Simulation summary

At the rev-vdW-DF2 level, As in Pm3̄m shows a volume per atom of 20 A^3/atom. In the lab, As (R-3m) shows a volume of 21.53 Å³/atom (diffraction). According to PBEsol, Cd₂SeTe in P3m1 (+1% biaxial strain in the (11-20) plane) has a volume per atom of 31 A^3/atom. At the PET-OMAD-S+D3(BJ) (machine-learned potential) level, C₁₀H₁₂N₂O₈S₂ in P1̄ (at 2 GPa) shows a volume per atom of 9 A^3/atom. In experiments on C10H12N2O8S2 (P-1) at ambient pressure, the volume is 10.53 Å³/atom (diffraction). According to r2SCAN+SOC, SrCu₂CdSb₂ in P3̄m1 has a volume per atom of 23 A^3/atom. According to SevenNet-l3i5 (machine-learned potential), TaNi₂Mo₈ in C2/m has a volume per atom of 15 A^3/atom. At the MACE-MPA-0 (machine-learned potential) level, LaPtSn in F4̄3m shows a volume per atom of 28 A^3/atom. Experimentally, LaPtSn (Pnma) has a volume of 23.63 Å³/atom (diffraction). At the PET-OMat-S (machine-learned potential) level, NbAg₃ in P4/nmm (-1% uniaxial strain along [001]) shows a volume per atom of 18 A^3/atom. At the MACE-MPA-0 (machine-learned potential) level, LaSb₂O₄Cl in P4/mmm shows a volume per atom of 17 A^3/atom. At the MS-B86bl level, InGa₂Al₃As₆ in P3m1 shows a volume per atom of 24 A^3/atom. According to PBEsol, Y₃Co₃In in Cmcm has a volume per atom of 19 A^3/atom. According to MACE-MPA-0 (machine-learned potential), Nb3HfO8 in Pmmm has a volume per atom of 12 A^3/atom. At the r2SCAN level, Ba₃CaLa₂N₄ in Pm (at 6 GPa) shows a volume per atom of 23 A^3/atom.